Computed values

Q: What does r²SCAN give for a ScRbTe₂(112̄0) slab in R3̄m (thickness t = 6.4 Å)?
A: The E_vac − E_VBM is 4.19 eV.

Task: estimate the GGA-PBEsol result for a nanosheet of CaOCl.
Answer: E_vac − E_VBM 7.28 eV

Task: estimate the HISS result for a Sr₅N₂S₂(100) slab in C2/m (thickness t = 11.3 Å).
Answer: E_vac − E_VBM 3.80 eV

Task: estimate the GGA-PBEsol result for the (11-20) surface of In4P3Sb in R3m (8.5 Å film).
Answer: E_vac − E_VBM 5.01 eV

Task: estimate the HSE result for the (11-20) surface of MgLa2NbO6 in R-3 (5.7 Å film).
Answer: E_vac − E_VBM 3.24 eV

Q: What does LDA give for a Hg₃Se₂Te(010) slab in Cc (thickness t = 6.7 Å)?
A: The E_vac − E_VBM is 5.36 eV.

Task: estimate the r²SCAN result for the (010) surface of Si2GeSn in Fmm2 (9.7 Å film, hydrogen-capped).
Answer: E_vac − E_VBM 4.54 eV

Task: estimate the r²SCAN result for a PaCs₂F₇(001) slab in C2/c (thickness t = 13.9 Å).
Answer: E_vac − E_VBM 8.23 eV

Q: What does r²SCAN give for an ordered In₀.₂Ga₀.₈P₀.₂As₀.₈(112̄0) slab in R3m (thickness t = 6.0 Å)?
A: The E_vac − E_VBM is 5.32 eV.

Q: What does GGA-PBEsol give for a Ca₂RbCl₅(100) slab in Immm (thickness t = 8.4 Å)?
A: The E_vac − E_VBM is 6.59 eV.

Task: estimate the HISS result for a nanosheet of ordered W₀.₆Mo₀.₄S₂ in Cm (1L).
Answer: E_vac − E_VBM 6.41 eV

Q: What does r²SCAN give for a CoLiNa₂H₆(112̄0) slab in P3̄m1 (thickness t = 5.0 Å)?
A: The E_vac − E_VBM is 4.40 eV.

Q: What does HSE give for the (001) surface of Cs2CaF4 in I4/mmm (7.4 Å film)?
A: The E_vac − E_VBM is 7.29 eV.

Task: estimate the optB88-vdW result for a sheet of W3MoS4Te4 in Cm (2 layers).
Answer: E_vac − E_VBM 5.05 eV

Task: estimate the r²SCAN result for an AlCaSiH(112̄0) slab in P3m1 (thickness t = 10.3 Å).
Answer: E_vac − E_VBM 4.40 eV

Task: estimate the HISS+SOC result for a sheet of GaSBr in Pmn21 (2 layers).
Answer: E_vac − E_VBM 7.80 eV

Task: estimate the HSE result for the (010) surface of MgCdTe2 in Cm (11.4 Å film).
Answer: E_vac − E_VBM 6.05 eV

Q: What does HISS+SOC give for the (110) surface of CuBiSF2 in Cmcm (14.7 Å film)?
A: The E_vac − E_VBM is 6.94 eV.

Task: estimate the HSE result for a SnInBr₃(112̄0) slab in R3c (thickness t = 4.0 Å).
Answer: E_vac − E_VBM 6.17 eV

Q: What does r²SCAN give for an ordered Sr₀.₂Ca₀.₈S(010) slab in C2/m (thickness t = 8.1 Å)?
A: The E_vac − E_VBM is 4.61 eV.

Task: estimate the r2SCAN+SOC result for an In₄RbI₅(110) slab in I4/m (thickness t = 7.7 Å).
Answer: E_vac − E_VBM 5.36 eV

Task: estimate the HSEsol result for a sheet of ReSeTe in P-1 (1 layer).
Answer: E_vac − E_VBM 5.36 eV

Task: estimate the HISS+SOC result for the (010) surface of YS2 in C2/m (8.5 Å film).
Answer: E_vac − E_VBM 5.92 eV

Q: What does GGA-PBEsol give for a KFrCl₂(112̄0) slab in R3̄m (thickness t = 9.3 Å)?
A: The E_vac − E_VBM is 5.61 eV.

Q: What does HSE give for Zr substituting for Hf (Zr_Hf) in a sheet of HfS₂ (1 of 16 replaced)?
A: The E_vac − E_VBM is 6.98 eV.

Q: What does r2SCAN+D3(BJ) give for a nanosheet of PtSnS₂Se₂ in Cm (4 ML) (remark: doubtful)?
A: The E_vac − E_VBM is 4.80 eV.

Task: estimate the GGA-PBEsol result for a film, in (100) orientation, of VCsS₃ (~10 Å thick, indexed on the ordered crystal's axes, outermost S replaced by Se).
Answer: E_vac − E_VBM 4.36 eV

Task: estimate the r²SCAN result for a MgCaP(100) slab in I4/mmm (thickness t = 8.2 Å).
Answer: E_vac − E_VBM 3.19 eV

Task: estimate the HSE result for an ilmenite-type SnCaO₃(101̄1) slab (thickness t = 13.6 Å).
Answer: E_vac − E_VBM 6.05 eV
In experiments on SnCaO3 (Pnma), the ionisation energy is 8.305 eV (film, 12 nm, in situ UPS).

Q: What does HISS give for the (100) surface of In2S3 in Imm2 (11.8 Å film)?
A: The E_vac − E_VBM is 7.60 eV.

Task: estimate the r2SCAN+D3(BJ)-ATM result for a nanosheet of La₂GeI₂ in R3̄m (1L).
Answer: E_vac − E_VBM 5.07 eV

Q: What does HSE give for the (001) surface of K2MoO2S2 in C2/c (8.2 Å film)?
A: The E_vac − E_VBM is 6.55 eV.